Relaxed structures from a DFT study of interstitial As in HfSiO4 (I41/amd)

They can include metastable forms and reference structures, such as a clean host or a free molecule. Learned potentials proposed many of the starting structures, and made any amorphous part.

A periodic cell (AsHf16O64Si16, charge +2, atomic moments summing to 0.8 μB), relaxed in r2SCAN with forces of up to 0.15 eV/Å left:
97
Lattice="6.5812 -6.5812 5.9708 6.5812 6.5812 5.9708 -6.5812 -6.5812 5.9708" pbc="T T T"
O 1.201 -1.69 2.607
O -1.265 -1.91 2.749
Si 0.07 -1.804 3.728
Hf 3.325 1.655 3.731
O 3.251 -2.856 4.143
O 3.266 -0.421 4.14
O -0.098 -0.396 4.626
O 0.101 -2.877 4.892
Hf 0.007 -4.953 5.237
Si 3.258 -1.637 5.221
O -4.487 -4.957 5.618
O 2.08 -4.972 5.649
O -2.057 -4.924 5.639
O 4.507 1.641 5.643
O 4.535 -4.883 5.661
O 2.077 1.632 5.651
O 4.475 -1.66 6.303
O 2.03 -1.589 6.292
Si -3.278 -4.928 6.71
Si 3.3 -4.911 6.71
Hf 6.559 -1.587 6.697
Si 3.297 1.606 6.715
Hf 6.591 4.924 6.663
Hf -0.03 -1.657 6.765
O 6.75 -3.626 7.021
O -0.006 -6.14 7.135
O 6.66 -6.064 7.128
O 6.579 0.46 7.129
O 6.576 2.878 7.115
O -0.016 -3.705 7.159
O 3.348 -6.162 7.801
O -3.291 -6.142 7.794
O -3.283 -3.707 7.788
O 3.205 -3.718 7.811
O 3.309 0.409 7.796
O 3.257 2.821 7.787
Si 6.787 -4.761 8.129
Hf 3.123 -8.366 8.183
Hf -3.293 -8.215 8.204
Si -0.04 -4.928 8.21
Hf 3.277 -1.627 8.196
Si 6.586 1.671 8.213
O -1.259 -8.186 8.61
O 1.136 -8.236 8.58
O -1.229 -1.627 8.608
O 1.197 -1.619 8.624
O 5.354 -1.639 8.615
O 7.792 -1.616 8.643
As 5.079 -6.388 9.149
O 5.499 -4.49 9.18
O -1.232 -4.931 9.298
O 1.159 -4.94 9.308
O 7.865 -4.869 9.312
O 5.372 1.679 9.292
O 7.806 1.671 9.286
Si -0.056 -8.202 9.694
Si -0.021 -1.624 9.7
Si 6.567 -1.608 9.696
Hf 3.299 1.624 9.71
Hf 9.877 1.654 9.697
Hf 3.108 -4.795 9.769
O 3.198 -9.49 10.117
O 3.03 -7.089 10.096
O 9.885 -2.852 10.128
O 3.25 -2.808 10.119
O 3.297 -0.41 10.107
O 9.883 -0.413 10.126
O -0.031 -9.425 10.738
O -0.025 -6.99 10.777
O -0.013 -2.848 10.777
O 6.601 -2.8 10.817
O -0.029 -0.423 10.796
O 6.554 -0.403 10.783
Hf 0.024 -11.483 11.147
Si 3.212 -8.276 11.201
Hf -0.033 -4.926 11.215
Si 3.276 -1.597 11.2
Si 9.881 -1.63 11.202
Hf 6.652 -4.8 11.253
O 4.505 -4.919 11.549
O 2.062 -4.888 11.63
O 4.496 -8.219 12.205
O 2.048 -8.233 12.318
O 2.058 -1.615 12.264
O 4.493 -1.629 12.267
O 8.642 -1.648 12.274
O 11.076 -1.636 12.318
Si 3.317 -4.926 12.684
Hf 6.538 -1.607 12.68
O 6.569 -6.135 13.043
O 6.58 -3.709 13.101
O 3.302 -6.147 13.751
O 3.322 -3.707 13.755
Hf 3.265 -8.217 14.186
Si 6.575 -4.95 14.168
O 7.796 -4.96 15.238
O 5.362 -4.945 15.246

A periodic cell (AsHf16O64Si16, atomic moments summing to 0.7 μB), relaxed in r2SCAN with forces of up to 0.14 eV/Å left:
97
Lattice="6.5812 -6.5812 5.9708 6.5812 6.5812 5.9708 -6.5812 -6.5812 5.9708" pbc="T T T"
O -1.177 -1.597 2.62
O 1.236 -1.627 2.653
Si 0.015 -1.631 3.727
Hf 3.337 1.646 3.759
O 3.289 -2.858 4.149
O 3.287 -0.429 4.162
O -0.004 -2.853 4.803
O 0.013 -0.423 4.813
Hf 0.019 -4.932 5.219
Si 3.266 -1.642 5.224
O -4.411 -5.6 5.64
O -2.005 -5.004 5.631
O 4.455 -4.951 5.606
O 2.06 -4.91 5.639
O 2.075 1.659 5.64
O 4.517 1.66 5.663
O 2.054 -1.662 6.303
O 4.447 -1.569 6.344
Si 3.272 -4.923 6.716
Hf 0.021 -1.642 6.728
Hf 6.466 -1.597 6.708
Si 3.285 1.668 6.723
Hf 6.595 4.954 6.722
Si -3.171 -4.956 6.774
O 0.043 -6.147 7.133
O 6.542 -6.121 7.125
O 0 -3.712 7.148
O 6.586 0.443 7.134
O 6.593 2.882 7.137
O 6.339 -3.671 7.201
O 3.29 -6.135 7.786
O 3.307 -3.702 7.787
O 3.274 0.444 7.799
O 3.28 2.872 7.811
O -3.205 -6.157 7.871
O -2.981 -3.767 7.968
Hf -3.284 -8.216 8.206
Hf 3.311 -8.203 8.205
Si 0.027 -4.937 8.222
Si 6.55 -4.917 8.22
Hf 3.291 -1.643 8.214
Si 6.591 1.664 8.205
O -1.217 -8.15 8.563
O 7.817 -1.684 8.575
O -1.2 -1.631 8.64
O 1.228 -1.639 8.638
O 5.38 -1.596 8.621
O 1.223 -8.261 8.701
O 7.816 -4.897 9.245
O -1.149 -4.986 9.347
O 5.372 -4.959 9.336
O 1.256 -4.918 9.283
O 5.374 1.642 9.275
O 7.805 1.66 9.282
Si -0.064 -8.199 9.702
Hf 3.305 -4.896 9.702
Si 0.011 -1.664 9.712
Si 6.615 -1.644 9.684
Hf 3.333 1.576 9.69
Hf 9.859 1.657 9.692
O 3.534 -9.321 10.046
O 3.383 -0.482 10.042
O 3.357 -6.925 10.095
O 3.301 -2.864 10.12
O 9.862 -0.425 10.121
O 9.86 -2.842 10.156
O -0.369 -9.375 10.764
O -0.009 -6.986 10.79
O 0.017 -2.876 10.785
O 6.592 -2.854 10.771
O -0.05 -0.465 10.793
O 6.639 -0.425 10.763
Hf -0.112 -11.579 11.156
Si 3.419 -8.117 11.158
Hf 0.022 -4.928 11.2
Hf 6.592 -4.928 11.192
Si 3.307 -1.64 11.189
Si 9.866 -1.627 11.222
O 2.089 -4.93 11.617
O 4.528 -4.924 11.638
As 1.933 -10.212 11.741
O 2.083 -8.117 12.164
O 4.532 -8.166 12.317
O 2.091 -1.665 12.268
O 4.524 -1.629 12.254
O 8.655 -1.624 12.304
O 11.09 -1.636 12.287
Si 3.302 -4.936 12.698
Hf 6.586 -1.634 12.688
O 6.608 -6.149 13.096
O 6.59 -3.707 13.11
O 3.281 -6.16 13.773
O 3.304 -3.72 13.778
Hf 3.336 -8.233 14.241
Si 6.597 -4.935 14.174
O 5.355 -4.973 15.23
O 7.797 -4.951 15.272

A periodic cell (AsHf16O64Si16, atomic moments summing to 0.7 μB), relaxed in r2SCAN with forces of up to 0.14 eV/Å left:
97
Lattice="6.5812 -6.5812 5.9708 6.5812 6.5812 5.9708 -6.5812 -6.5812 5.9708" pbc="T T T"
As 1.305 0.287 1.292
O -1.185 -1.684 2.647
O 1.266 -1.887 2.723
Si 0.019 -1.677 3.742
Hf 3.285 1.691 3.792
O 3.34 -2.847 4.143
O 3.253 -0.41 4.097
O 0.039 -0.41 4.768
O -0.023 -2.855 4.858
Hf 0.04 -4.922 5.224
Si 3.293 -1.611 5.206
O -1.99 -4.87 5.617
O 2.072 -4.926 5.642
O 4.454 -4.844 5.564
O -4.385 -4.693 5.568
O 4.511 1.636 5.643
O 2.094 1.634 5.678
O 2.082 -1.634 6.294
O 4.511 -1.588 6.285
Si 3.295 -4.92 6.711
Si -3.182 -4.808 6.681
Hf 0.008 -1.634 6.714
Hf 6.585 -1.626 6.711
Si 3.309 1.639 6.744
Hf 6.519 4.824 6.678
O 0.006 -6.137 7.139
O 5.917 -6.055 7.132
O 6.513 -3.65 7.123
O 6.608 0.415 7.132
O 6.567 2.81 7.098
O 0.012 -3.698 7.16
O -3.182 -6.144 7.686
O 3.271 -6.136 7.79
O -3.23 -3.695 7.84
O 3.307 -3.703 7.776
O 3.312 0.428 7.826
O 3.299 2.863 7.809
Hf -3.243 -8.342 8.2
Hf 3.308 -8.213 8.215
Si 0 -4.924 8.22
Hf 3.302 -1.641 8.21
Si 6.595 1.626 8.209
Si 6.562 -4.816 8.267
O -1.203 -8.222 8.627
O 1.236 -8.215 8.63
O -1.213 -1.618 8.618
O 1.229 -1.637 8.632
O 5.37 -1.602 8.626
O 7.805 -1.646 8.641
O -1.224 -4.946 9.295
O 1.216 -4.923 9.299
O 5.382 1.645 9.279
O 7.815 1.663 9.28
O 5.36 -4.85 9.364
O 7.75 -4.626 9.46
Si 0.019 -8.217 9.698
Hf 3.301 -4.929 9.698
Si 0.001 -1.63 9.696
Si 6.58 -1.619 9.715
Hf 9.874 1.646 9.707
Hf 3.315 1.666 9.697
O 3.339 -9.404 10.083
O 3.309 -6.99 10.116
O 3.367 -2.862 10.055
O 9.886 -2.846 10.133
O 9.879 -0.417 10.131
O 3.256 -0.422 10.194
O -0.004 -9.434 10.767
O 0.015 -7.003 10.774
O -0.037 -2.872 10.752
O 6.531 -2.794 10.84
O -0.016 -0.43 10.793
O 6.599 -0.389 10.776
Hf -0.069 -11.475 11.182
Si 3.305 -8.211 11.19
Hf 0.012 -4.949 11.185
Hf 6.582 -4.89 11.222
Si 3.319 -1.71 11.195
Si 9.853 -1.634 11.205
O 2.078 -4.938 11.613
O 4.507 -4.94 11.625
O 2.083 -8.23 12.267
O 4.514 -8.213 12.276
O 2.142 -2.015 12.256
O 4.531 -1.653 12.283
O 11.052 -1.695 12.286
O 8.642 -1.628 12.277
Si 3.294 -4.961 12.688
Hf 6.589 -1.623 12.693
O 6.595 -6.151 13.103
O 6.597 -3.709 13.126
O 3.274 -6.172 13.766
O 3.367 -3.779 13.808
Hf 3.293 -8.206 14.192
Si 6.604 -4.941 14.186
O 5.38 -4.952 15.263
O 7.808 -4.946 15.275

A periodic cell (AsHf16O64Si16, charge -2, atomic moments summing to 0.8 μB), relaxed in r2SCAN:
97
Lattice="6.5812 -6.5812 5.9708 6.5812 6.5812 5.9708 -6.5812 -6.5812 5.9708" pbc="T T T"
O -1.193 -1.611 2.621
O 1.211 -2.105 2.731
Si 0.008 -1.713 3.719
Hf 3.32 1.682 3.729
O 3.321 -2.837 4.142
O 3.227 -0.407 4.144
O 0.071 -0.443 4.749
O -0.122 -2.865 4.865
Hf -0.049 -4.928 5.234
Si 3.277 -1.625 5.216
O -4.451 -4.516 5.435
O 4.419 -4.803 5.524
O -2.111 -4.945 5.603
O 2.023 -4.911 5.638
O 4.494 1.626 5.63
O 2.065 1.641 5.679
O 2.062 -1.666 6.297
O 4.497 -1.601 6.292
Si -3.359 -4.92 6.691
Si 3.277 -4.908 6.676
Hf -0.019 -1.636 6.695
Hf 6.577 -1.65 6.702
Si 3.291 1.641 6.724
Hf 6.558 4.903 6.684
O 5.949 -6.006 6.992
O 0.009 -6.134 7.15
O -0.034 -3.703 7.143
O 6.593 -3.678 7.128
O 6.59 0.412 7.13
O 6.502 2.816 7.083
As -4.955 -6.39 7.399
O 3.262 -6.131 7.752
O -3.319 -3.668 7.777
O 3.312 -3.702 7.76
O 3.296 0.424 7.799
O 3.295 2.874 7.782
O -2.72 -5.996 7.92
Hf -3.303 -8.251 8.213
Hf 3.307 -8.2 8.183
Si 0.003 -4.911 8.225
Si 6.637 -4.944 8.204
Hf 3.286 -1.633 8.206
Si 6.566 1.637 8.199
O -1.204 -8.232 8.609
O 1.229 -8.223 8.624
O 1.206 -1.666 8.609
O -1.229 -1.61 8.603
O 5.359 -1.603 8.609
O 7.789 -1.626 8.641
O 1.254 -4.909 9.266
O 5.394 -4.943 9.304
O 5.355 1.648 9.279
O 7.779 1.641 9.279
O -1.144 -4.818 9.374
O 7.743 -4.571 9.46
Si 0.001 -8.212 9.688
Hf 3.33 -4.923 9.667
Si -0.015 -1.631 9.683
Si 6.558 -1.62 9.706
Hf 3.267 1.697 9.706
Hf 9.847 1.673 9.679
O 3.395 -9.356 10.031
O 3.397 -2.859 10.035
O 3.289 -6.968 10.096
O 9.891 -2.832 10.107
O 9.855 -0.402 10.116
O 3.192 -0.438 10.156
O -0.049 -9.42 10.766
O -0.002 -6.989 10.758
O -0.061 -2.844 10.758
O 6.47 -2.786 10.834
O 0.015 -0.413 10.752
O 6.559 -0.394 10.775
Hf -0.043 -11.489 11.185
Si 3.293 -8.195 11.164
Hf 0.012 -4.916 11.193
Hf 6.589 -4.893 11.167
Si 3.257 -1.71 11.184
Si 9.842 -1.625 11.185
O 2.077 -4.939 11.594
O 4.501 -4.927 11.595
O 2.062 -8.203 12.23
O 2.058 -2.126 12.168
O 8.616 -1.634 12.25
O 4.492 -8.181 12.261
O 11.046 -1.658 12.265
O 4.461 -1.602 12.279
Si 3.289 -4.937 12.673
Hf 6.54 -1.623 12.692
O 6.56 -6.158 13.072
O 6.559 -3.708 13.095
O 3.264 -6.163 13.742
O 3.354 -3.759 13.791
Hf 3.273 -8.222 14.168
Si 6.565 -4.943 14.152
O 5.361 -4.957 15.243
O 7.79 -4.951 15.2
